Computed values

When Si3SnC2 (space group P321) is calculated with HSE06@PBE, the theoretical electronic band gap is 1.52 eV. When the (112̄0) face of ZrMoN₂ (space group P6̄m2) (8.8 Å film) is calculated with PBEsol, the DOS near EF (about ±0.2 eV) is 0.494 states/eV per atom. We ran PBE+D3(BJ) on an isolated sheet of MgHgI₄ (space group P2₁/m) (1 layer) and found that its theoretical electronic band gap is 1.94 eV. We ran SCAN on the (112̄0) face of HgZnSeTe (space group P3m1) (6.5 Å film) and found that its theoretical electronic band gap is 1.53 eV. When neutral V_Te (next to 3 Mo) in MoWS₂Te₂ (space group P3m1) (24-atom cell, from the pure elements) is calculated with PBE (remark: doubtful: it includes the strain energy of another functional's geometry), the E_form is 1.42 eV. We ran PBE on a neutral Te vacancy (next to 3 W) in MoWTe4 (space group P-6m2) (24-atom cell, from the pure elements) (remark: doubtful: it includes the strain energy of another functional's geometry) and found that its E_form is 2.57 eV. We ran PET-OMat-S (machine-learned potential) on the (100) face of YScAlN₃ (space group C2/m) (14.4 Å film) and found that its γ_surf is 1.90 J/m2. When CuO (space group P4₂/mmc) is calculated with PBE, the DOS near EF (about ±0.2 eV) is 0.549 states/eV per atom and the ⟨vF⟩ is 3.020 10⁵ m/s. When the (010) face of SnSi₅C₂ (space group Cm) (3.6 Å film) is calculated with PBE, the mean nearest-neighbour (NN) spacing is 1.951 Å, the height difference between the highest and lowest nuclei in the film is 3.210 Å and the min. internuclear distance is 1.767 Å. When ZrSnSi₂O₈ (space group Cm) is calculated with SevenNet-l3i5 (machine-learned potential), the cell volume per atom is 23.3 A^3/atom. When an isolated sheet of Ga₂TeSe (space group P6₃mc) (1 layer) is calculated with rev-vdW-DF2 (remark: doubtful), the ionization potential (IP) is 5.64 eV. We ran PBEsol on the (100) surface of GeSiO4 (space group Cmmm) (9.2 Å film) and found that its electron affinity (EA) is 5.13 eV. When the (010) surface of In2O3 (space group Pbcn) (8.3 Å film) is calculated with PBEsol, the electron affinity (EA) is 5.97 eV. In the lab, In2O3 (Ia-3) shows an electron affinity of 4.5 eV. When an isolated sheet of InSe (space group R3m) (1 layer) is calculated with optB86b-vdW, the electron affinity (EA) is 4.54 eV. As measured, InSe (layered, R3m) has an electron affinity of 4.45 eV (few layers). We ran PBEsol on SrZrO₃ (space group P4/mbm) and found that its ΔEf is -3.40 eV atom⁻¹. When SrZrO3 (Pnma) is measured, the formation enthalpy is -1767.3 kJ/mol (298 K). When the (110) face of SrCa (space group P4/mmm) (14.4 Å film) is calculated with PBEsol, the work function φ is 1.26 eV.